First-principles data

When PbSb2O6 (R-3m) (at a pressure of 4.5 GPa) is calculated with PBE, the mean electron mass is 2.48 electron masses.
We ran AM05 on hafnium oxide (Hf8O13) (R-3) (remark: doubtful) and found that its mean electron mass is 0.71 electron masses.
We ran PBEsol on ordered Cd0.2Zn0.8S (P3m1) (biaxial ε∥ = +2%, (0001) plane) and found that its mean electron mass is 0.17 electron masses.
We ran rev-vdW-DF2 on Pb4SnSe4Te (R3m) (remark: doubtful: the gap is so narrow that the bands may be inverted) and found that its mean electron mass is 0.11 electron masses.
When SnSi5Ge6 (Cm) (-1.2% axial strain in the [100] direction) is calculated with GFN1-xTB (tight binding) (remark: doubtful), the mean electron mass is 0.33 electron masses.
We ran rSCAN on ordered Ge0.125Si0.875 (Amm2) (biaxial ε∥ = +0.5%, (100) plane) and found that its mean electron mass is 0.33 electron masses.
We ran PBEsol on RbKNb2O6 (P4/mmm) (+0.8% uniaxial strain along [001]) and found that its mean electron mass is 0.38 electron masses.
We ran RPBE on yttrium gallium oxide (YGaO3) (R-3) (R-3 ordered phase, 43% dissimilar pairs) and found that its mean electron mass is 0.32 electron masses.
When cubic SrTiO3 (Pm-3m) is calculated with PBE, the mean electron mass is 0.59 electron masses. As measured, SrTiO3 (Pm-3m) has an electron mass of 1.8 mₑ (roughly, a density-of-states mass, at light doping, below 9 K, from the electronic specific heat, on Nb-doped single crystals).
When magnesium gallium sulfide (MgGa2S4) (Cccm) is calculated with PBEsol (remark: doubtful), the mean electron mass is 0.20 electron masses.
We ran rSCAN on lithium zirconium oxide (Li8ZrO6) (R-3) (remark: doubtful) and found that its mean electron mass is 1.90 electron masses.
When Na2LiAlH6 (Fm-3m) (+2% uniaxial strain along [110]) is calculated with PBE, the mean electron mass is 0.54 electron masses.